Zn2SbBr (space group P3m1) by vdW-DF-cx -> electronic DOS in a window of about ±0.2 eV centered on the Fermi energy 0.159 states/eV per atom, average Fermi velocity 3.590 10⁵ m/s
InBPAs (space group P3m1), -1.6% biaxial strain in the (10-10) plane by RPBE -> electronic DOS in a window of about ±0.2 eV centered on the Fermi energy 0.049 states/eV per atom
yttrium indium nitride (YInN2) (space group No. 123), uniaxial [110] strain of +2%, laterally clamped by PBEsol (remark: doubtful) -> electronic DOS in a window of about ±0.2 eV centered on the Fermi energy 0.044 states/eV per atom
β-MnO2 (space group P42/mnm), -1% uniaxial strain along [001] by PBEsol -> electronic DOS in a window of about ±0.2 eV centered on the Fermi energy 0.253 states/eV per atom, largest on-site spin moment 2.399 Bohr magnetons, elastic strain energy 1.101 meV/atom, uniaxial stress σ (positive in tension) -3.598 GPa; vs measured: unstrained MnO2 (P42/mnm): ordered moment = 2.34 μB (for Mn)
CoGeSi3Ti3 (space group No. 6) by r²SCAN -> electronic DOS in a window of about ±0.2 eV centered on the Fermi energy 0.545 states/eV per atom
Be (space group No. 194), +0.8% biaxial strain parallel to (0001) by AM05 -> electronic DOS in a window of about ±0.2 eV centered on the Fermi energy 0.067 states/eV per atom, elastic strain energy 1.117 meV/atom, mean in-plane stress σ∥ (positive = tensile) 2.959 GPa
SbSe4V (space group No. 187), +3% biaxial strain parallel to (11-20) by LDA -> electronic DOS in a window of about ±0.2 eV centered on the Fermi energy 0.426 states/eV per atom, spin polarization near EF -22.32 %, largest on-site spin moment 1.197 Bohr magnetons
strontium lanthanum iron oxide (SrLa2FeO6) (space group No. 148) by LDA -> electronic DOS in a window of about ±0.2 eV centered on the Fermi energy 0.565 states/eV per atom, spin polarization near EF -100 %, largest on-site spin moment 1.617 Bohr magnetons